Calculated properties

* MoSi4C5 (No. 156), +3% uniaxial strain along [0001]: r²SCAN D(E) averaged from about 0.2 eV below to about 0.2 eV above E_F 0.181 states/eV per atom
* In3P2Sb (No. 20): vdW-DF-cx formation energy per atom -0.11 eV atom⁻¹
* Ca2In (Pnma): PET-OMAD-S (machine-learned potential) atomic volume 30.7 Å^3/atom [expt.: volume = 32.53 Å³/atom (diffraction)]
* Be3Zn3S4Se2 (No. 8), +1% uniaxial strain along [001]: HSE06@PBE computed E_g^dir 3.908 eV
* HfZrNi2Si4 (No. 6), +1.5% biaxial strain in the (001) plane: PBEsol atomic volume 14.1 Å^3/atom
* La4PdNiO8 (No. 12): r²SCAN (remark: not the ground state) magnetic moment per atom 0.14 μ_B/atom
* hcp Ag (No. 194), -1.2% biaxial strain in the (0001) plane: r²SCAN (remark: without LO-TO splitting) maximum zone-center phonon frequency (no LO-TO splitting) 164 1/cm
* TeBr2 (P42/mnm), at 1 GPa: r2SCAN+D4 hole effective mass (harmonic mean over directions) 0.687 m0
* Ge2Si (No. 31): HSE06 computed bandgap 1.06 eV
* AgCuO (No. 67), +1.2% uniaxial strain along [001]: PBE computed bandgap 0.28 eV
* GdRu3 (No. 221): PBEsol+U atomic volume 16.1 Å^3/atom
* Co2Cu3Al2 (No. 160): EAM (force field) (remark: without LO-TO splitting) maximum zone-center phonon frequency (no LO-TO splitting) 289 1/cm
* orthorhombic PtSi (No. 62), +1% uniaxial strain along [010]: PBEsol longest center-to-vertex distance in the Pt coordination polyhedron 2.902 Å, mean strain normal to the load axis -0.338 %
* CoFe (No. 227): MEAM (force field) atomic volume 11.4 Å^3/atom [expt.: CoFe (Pm-3m): volume = 11.66 Å³/atom (diffraction)]
* PbSnSTe (No. 25), +3% biaxial strain in the (001) plane, other dimensions held: PBE (remark: doubtful: the gap is so narrow that the bands may be inverted) hole effective mass (harmonic mean over directions) 0.125 m0
* InAlAs2 (P3m1): LDA atomic volume 24.7 Å^3/atom
* ordered MoS0.5Se1.5 (No. 187), -1.5% biaxial strain in the (0001) plane: PBE+D3(BJ) hole effective mass (harmonic mean over directions) 1.337 m0, strain-induced change in total energy 6.783 meV/atom, average in-plane stress (tensile positive) -3.729 GPa
* KNb4O5F (P4/mmm), +3.6% shear strain between [100] and [001]: r2SCAN+rVV10 D(E) averaged from about 0.4 eV below to about 0.4 eV above E_F 0.204 states/eV per atom
* Sr2FeTaO6 (No. 123), +0.8% uniaxial strain along [100]: PBEsol (remark: doubtful) strain-induced change in total energy 0.734 meV/atom, uniaxial stress (tension positive) 2.376 GPa
* InGaSSe, nanosheet, -1.5% biaxial strain in its plane: PBEsol (remark: doubtful) CBM depth below vacuum 4.08 eV
* WMnS2Se2 (No. 156): LDA D(E) averaged from about 0.2 eV below to about 0.2 eV above E_F 0.365 states/eV per atom, spin polarization near E_F 81.48 %, maximum local spin moment 1.256 Bohr magnetons
* WSiC2 (No. 156): PBEsol formation energy per atom 0.25 eV atom⁻¹
* GeBi2Te4, nanosheet: PBEsol hole effective mass (harmonic mean over directions) 0.555 m0, average in-plane Young's modulus Y_2D 81.10 N/m
* CsLiClBr (No. 160), at 1 GPa: HSE06@PBE computed E_g^dir 5.365 eV